* Cu3VTe4 in Fmm2: r²SCAN mean atomic volume 25.4 Å^3/atom
* cobalt platinum nitride Co3PtN in #221: r²SCAN mean atomic volume 10.9 Å^3/atom
* N1 S4 Ti1 in #2: r2SCAN+rVV10 mean atomic volume 21.8 Å^3/atom
* magnesium iodide MgI2 in #122: HSE06+D3 mean atomic volume 38.2 Å^3/atom [lab value: MgI2 (P-3m1): volume = 34.18 Å³/atom (150 K, diffraction)]
* Co2NbSn in Fm-3m: r2SCAN+rVV10 mean atomic volume 14.5 Å^3/atom [lab value: volume = 14.56 Å³/atom (diffraction)]
* H1 Ho3 In2 Mg3 Pd1 in #38: r²SCAN mean atomic volume 21.4 Å^3/atom
* potassium hafnium sulfide K4HfS4 in #215: HSEsol mean atomic volume 31.8 Å^3/atom
* Ca1 O1 S1 Zn1 in #186: r²SCAN mean atomic volume 17.2 Å^3/atom
* Br2 Cs1 F1 Sn1 in #8: HSE06 mean atomic volume 35.6 Å^3/atom
* B1 Ba1 Na1 O3 in #12: HSE06 mean atomic volume 13.6 Å^3/atom [lab value: volume = 13.52 Å³/atom (296 K, diffraction)]
* Li2ZnTiO4 in P21: PBEsol mean atomic volume 11.2 Å^3/atom
* O4 S1 Yb1 in #181: PBE mean atomic volume 15.8 Å^3/atom
* C5H5NCl2 in #8: r2SCAN+D4 mean atomic volume 12.9 Å^3/atom
* intermetallic Ca5PdCd2 in #69: r²SCAN mean atomic volume 30.3 Å^3/atom
* intermetallic Pa2Os2Sn in #127: r²SCAN mean atomic volume 21.0 Å^3/atom
* K2CuMnCl6 in P4/m: r2SCAN+rVV10 mean atomic volume 22.8 Å^3/atom